As measured, bulk ZnGeN2 (orthorhombic, Pna21) has a band gap of 3.3 eV (direct). Within DFT-LDA, the (11-20) facet of ZnGeN2 (zinc germanium dinitride) in R3m (6.4-Å-thick slab) is found to have a calculated smallest direct gap of 0.780 eV.
Within HSE06 hybrid DFT, the (010) facet of AlY4Cl5 in C2/m (3.7-Å-thick slab) is found to have a calculated smallest direct gap of 0.577 eV.
When Li2PtO3 (C2/m) is measured, the band gap is 2.3 eV (UV-visible reflectance). Within r²SCAN+rVV10, Li2PtO3 (lithium platinate) in C2/m is found to have a calculated smallest direct gap of 2.440 eV.
The (11-20) facet of TlPbCsCl6 in P312 (3.6-Å-thick slab) was studied in r2SCAN meta-GGA, where its calculated smallest direct gap equals 2.798 eV.
The (001) surface of ZnWO4 in P21/c (7.7 Å film) was studied in r²SCAN+rVV10, where its calculated smallest direct gap equals 2.608 eV.
The (100) facet of ZnMg2N2 in C2/m (13.9-Å-thick slab) was studied in HSE06 hybrid DFT, where its calculated smallest direct gap equals 1.587 eV.
GaZnNO in Pmc2_1 was studied in HSE06 hybrid DFT, where its calculated smallest direct gap equals 2.668 eV.
The (100) facet of TaCuRb2S4 in Fddd (5.5-Å-thick slab) was studied in HSE06 hybrid DFT, where its calculated smallest direct gap equals 1.493 eV.
The (100) facet of In2SeS in Pmn2_1 (10.1-Å-thick slab) was studied in optB86b-vdW, where its calculated smallest direct gap equals 1.211 eV.
A (10-10) film of Na3Ba3AsSb2 (about 7 Å thick (on the ordered crystal's own axes)) was studied in HSE06 hybrid DFT, where its calculated smallest direct gap equals 0.738 eV.
SnCd2Br6 in C2/m was studied in r²SCAN+D3(BJ), where its calculated smallest direct gap equals 3.106 eV.
The (11-20) facet of Zn3Mg2Se2Te3 in R3m (4.3-Å-thick slab) was studied in HISS+SOC, where its calculated smallest direct gap equals 3.208 eV.